First-principles data

When ZrBe2C2 in P-3m1 is calculated with DFT-r2SCAN, the formation energy per atom is -0.50 eV/atom.

We ran DFT-r2SCAN on Nb5TcNi2B6 in Amm2 and found that its formation energy per atom is -0.69 eV/atom.

We ran DFT-r2SCAN on Eu2BN2Br in R-3m and found that its formation energy per atom is -1.59 eV/atom.

We ran DFT-r2SCAN on MoTe2 in C2/m and found that its formation energy per atom is -0.21 eV/atom. In experiments on MoTe2 (P21/m), the formation enthalpy is -84 kJ/mol (powder, 298.15 K, quoted from O'Hare and Hope).

We ran DFT-r2SCAN on Ag2Zn2ThSiO4(AsO4)2 in I41/acd and found that its formation energy per atom is -1.90 eV/atom.

When WAl in P4/nmm is calculated with DFT-r2SCAN, the formation energy per atom is -0.12 eV/atom.

When MgSiTe5 in I-4 is calculated with r2SCAN+rVV10, the formation energy per atom is -0.30 eV/atom.

We ran DFT-r2SCAN on MgAlIrS4 in Imma and found that its formation energy per atom is -1.11 eV/atom.